## monoclinic FrAu2CuSe2 (C2/m, no. 12), +1% [010] uniaxial strain
HSE06 results
theoretical lowest direct bandgap: 2.427 eV

## LiInSSe (I212121), -1.5% uniaxial strain along [100]
HISS results
theoretical lowest direct bandgap: 3.283 eV

## orthorhombic Y4Se3SCl4 (Fmm2, no. 42), shear strain of +0.75% between the [100] and [001] directions
HSE06+D3(BJ) results
theoretical lowest direct bandgap: 3.337 eV
energy relative to the unstrained structure: 0.037 meV per atom
σ_shear: 0.059 GPa

## zinc-blende beryllium sulfide (F-43m, no. 216), +1.5% biaxial strain parallel to (110)
DSH results
theoretical lowest direct bandgap: 7.087 eV

## YAlO3 (R-3c), +2.4% biaxial strain in the (0001) plane, other dimensions held
HSE06 results
theoretical lowest direct bandgap: 6.541 eV
energy relative to the unstrained structure: 19.24 meV per atom
mean in-plane normal stress in the tension-positive convention: 12.38 GPa

## IBrCl2 (P-1)
DD-r2SCANH results
theoretical lowest direct bandgap: 3.757 eV

## rhombohedral Ge2SnN4 (R3m, no. 160)
HSE06 results
theoretical lowest direct bandgap: 2.339 eV

## orthorhombic zirconium germanate (Cmmm, no. 65)
HSE06 results
theoretical lowest direct bandgap: 3.079 eV

## monoclinic Cu4SnGeS6 (Cm, no. 8), +2% biaxial strain parallel to (100)
HSEsol results
theoretical lowest direct bandgap: 0.481 eV

## rhombohedral Ga3Al2P2Sb3 (R3m, no. 160), -0.5% biaxial strain parallel to (0001)
SCAN results
theoretical lowest direct bandgap: 0.533 eV

## orthorhombic ordered Cd0.5Zn0.5Te (Pmm2, no. 25), +1% biaxial strain parallel to (001)
RS-DDH results
theoretical lowest direct bandgap: 1.681 eV

## tetragonal YScIn2N4 (P4/mmm, no. 123)
RS-DDH results
theoretical lowest direct bandgap: 0.796 eV

## 2H-zinc sulphide, -1.5% [1-100] uniaxial strain
M05-2X results
theoretical lowest direct bandgap: 5.764 eV
lab value: unstrained ZnS (2H, P63mc): band gap = 3.91 eV (2 K, gap at Gamma)

## Cs2OsO2F4 (C2/m)
HSE06 results
theoretical lowest direct bandgap: 3.170 eV

## monoclinic Cs2Na2Cd2Te3Se (C2, no. 5)
HSE06 results
theoretical lowest direct bandgap: 2.036 eV

## C2F6O3 (P-1), at 1.5 GPa
r2SCAN+rVV10 results
theoretical lowest direct bandgap: 5.529 eV

## triclinic MgBeSn2P2As2 (P1, no. 1)
LDA results
theoretical lowest direct bandgap: 0.715 eV

## BaCa2O3 (Immm)
HSE06 results
theoretical lowest direct bandgap: 3.931 eV

## Cu2MgSiTe4 (I-42m)
DD-r2SCANH results
theoretical lowest direct bandgap: 1.680 eV

## orthorhombic lead(II) oxide, +1% biaxial strain parallel to (100)
rVV10 results
theoretical lowest direct bandgap: 2.023 eV
lab value: unstrained PbO (P4/nmm): smallest direct gap = 2.84 eV (300 K, optical absorption)

## monoclinic Sr6S5 (C2/m, no. 12)
HISS results
theoretical lowest direct bandgap: 0.887 eV

## In2PAs (P3m1), +2.4% biaxial strain in the (0001) plane
r2SCAN+D3(BJ) results
theoretical lowest direct bandgap: 0.396 eV

## ZnInAlSeTe3 (P1)
HSE06 results
theoretical lowest direct bandgap: 2.097 eV

## orthorhombic AgTlTe (Pnma, no. 62)
M06-SX results
theoretical lowest direct bandgap: 1.274 eV